DFT results

| Compound | Symmetry | System | Method | Remark | Result | measured |
|---|---|---|---|---|---|---|
| PtSn₄Se₁₀ | #164 | neutral Pt on the Sn site (Pt(Sn)) (site 1 of 2), 45-atom cell, from the pure elements | r2SCAN+rVV10 | - | energy of formation -0.26 eV | - |
| Ca2Ni | Pnma | (010) surface, 5.9 Å film | HSE06 | - | computed bandgap energy 0.00 eV | - |
| (1 0 1)-oriented Mn₅Nb₄Zr surface | #123 | 9.0 Å film | PBEsol | - | net magnetic moment μ 0.47 Bohr magnetons per atom | - |
| In₃Hf₅ | #123 | - | r2SCAN | - | density of states within about 0.2 eV of the Fermi energy 0.776 states/eV per atom | - |
| Mg2RuGa3 | R-3m | Al substituting for Ga, 1 in 12 | r2SCAN | - | lattice constant a 5.236 Å; c-axis length 12.43 Å; doped-site bond distance d_avg, averaged over the 12 nearest neighbours 2.813 Å; ΔV_atom/V_atom 0.031 % | - |
| Tl2PdHgCl6 | C2/m | - | rSCAN | doubtful | CBM effective mass 1.98 m_e | - |
| Sn₃Zr₅Si | #193 | substitutional Sb on the Sn site (Sb(Sn)), 1 in 12 | HSE06 | doubtful: it includes the strain energy of another functional's geometry | energy of substitution -0.61 eV | - |
| (0 1 0)-oriented Mg₂Ba₃As₄ surface | #12 | 4.5 Å film | SevenNet-l3i5 (machine-learned potential) | - | E_surf 0.51 J m-2 | - |
| copper germanium telluride | #9 | substitutional Ga on the Ge site (Ga(Ge)), 1 in 6 | r2SCAN | - | density of states within about 0.4 eV of the Fermi energy 0.234 states/eV per atom | - |
| Y6ScGaN8 | P2/m | neutral Li interstitial, 32-atom cell, from the pure elements | r2SCAN | doubtful: a reported test of magnetic order or of stability may not show what is said of it | energy of formation 0.53 eV | - |
| Hf₅S₈Se₂ | #12 | two-dimensional (2D) nanosheet, 1 layer | HSE06+D3(BJ) | - | computed bandgap energy 1.85 eV | bulk HfS1.6Se0.4 (alloy, P-3m1): band gap 1.73 eV (300 K, optical absorption edge) |
| Ga₃CdZn₂V | #12 | - | LDA | - | incompressibility 113 GPa | - |
| CoSeBr | #59 | neutral Se vacancy defect (Vac(Se)), 24-atom cell | rVV10 | - | density of states within about 0.4 eV of the Fermi energy 0.944 states/eV per atom; degree of spin polarisation around E_F -18.68 %; net magnetic moment of the simulation cell (spin only) 3.759 Bohr magnetons; largest local magnetic moment (spin contribution) 1.128 Bohr magnetons | - |
| (11-20)-oriented ZnMgLi₂N₂ surface | #160 | 8.7 Å film | r2SCAN | - | CBM depth below vacuum 2.51 eV | - |
| α-cristobalite silica | - | substitutional Zn on the Si site (Zn(Si)), 1 in 8 | PBEsol | - | computed largest gap near E_F 5.082 eV; computed energy gap between occupied and unoccupied states 0.100 eV | undoped SiO2 (amorphous, fused silica): band gap 9.0 eV (298 K) |
| (1 0 0)-oriented Ge₉C surface | #44 | 7.7 Å film | r2SCAN+D3(BJ) | - | CBM depth below vacuum 4.59 eV | - |
| (1 0 1)-oriented Ru₂WTa₃ surface | #123 | 6.0 Å film | r2SCAN | - | computed bandgap energy 0.00 eV | - |
| Mo₄V | #166 | - | mBEEF | doubtful: it includes the strain energy of another functional's geometry | formation enthalpy -0.10 eV per atom | - |
| Sc4Co3Zn | P4/mmm | In substituting for Zn, 1 in 4 | r2SCAN | doubtful: two programs disagree under PBEsol | net magnetic moment of the simulation cell (spin only) 3.83 Bohr magnetons | - |
| V₂ZrTe₆ | #12 | two-dimensional (2D) nanosheet, 2 layers | optB88-vdW | doubtful: the cells may differ in a second way, such as a distortion that only some of them made, so their differences needn't come from the stated change | net magnetic moment μ 0.30 Bohr magnetons per atom | - |
| AlPd₂ | #62 | substitutional Au on the Al site (Au(Al)), 1 in 8 | AM05 | doubtful: it includes the strain energy of another functional's geometry | energy of substitution 2.34 eV | - |
| Pd₅MgTe | #123 | neutral Te vacancy defect (Vac(Te)), 28-atom cell | PBEsol | - | density of states within about 0.4 eV of the Fermi energy 0.554 states/eV per atom | - |
| paratellurite (tellurium dioxide) | - | substitutional Ag on the Te site (Ag(Te)), 1 in 16 | PBEsol | - | energy of substitution 4.25 eV | - |
| SnAl₂La₅ | #140 | neutral La vacancy defect (Vac(La)) (14-fold site), 32-atom cell | PBEsol | - | density of states within about 0.4 eV of the Fermi energy 1.168 states/eV per atom | - |
| (1 0 0)-oriented Ir₂SrGe₂ surface | #139 | 4.2 Å film | r2SCAN+SOC | doubtful | density of states within about 0.2 eV of the Fermi energy 0.564 states/eV per atom | - |
| ScCo2In | P4/mmm | neutral In-on-Sc antisite, 32-atom cell | r2SCAN+SOC | - | density of states within about 0.4 eV of the Fermi energy 0.478 states/eV per atom | - |
| Mo₂V₇ | #12 | - | r2SCAN+rVV10 | - | volume 13.7 Å3/atom | - |
| Rh2AgGa2 | P4/mbm | neutral Ga vacancy, 30-atom cell, from the pure elements | MACE-MPA-0 (machine-learned potential) | - | energy of formation 2.26 eV | - |
| (0 0 1)-oriented HgP₂ surface | #96 | 9.8 Å film | HISS | doubtful: it includes the strain energy of another functional's geometry | E_surf 0.41 J m-2 | - |
| AuPt₃Sb₈ | #148 | - | r2SCAN | - | density of states within about 0.4 eV of the Fermi energy 0.288 states/eV per atom | - |
| WMoSeTe3 | Pmn21 | - | rVV10 | - | CBM effective mass 0.59 m_e | - |
| AlGa₂LaMg | #119 | - | LDA | - | computed bandgap energy 0.00 eV | - |